NaCl-type RbI; r²SCANh (remark: of the electrons alone, at long wavelengths); index of refraction (n) 1.61; birefringence 0.000; vs experiment: refractive index = 1.6474 (cubic, at 589 nm, 298 K)
chalcopyrite CdGeP2 in #122, at the r²SCAN equilibrium geometry; r²SCAN with independent particles and HSE06's gap (remark: at long wavelengths); index of refraction (n) 3.17; birefringence 0.00775; vs experiment: refractive index = 3.15 (chalcopyrite, at 10600 nm), size of the birefringence = 0.0551 (at 850 nm, optically positive, prism)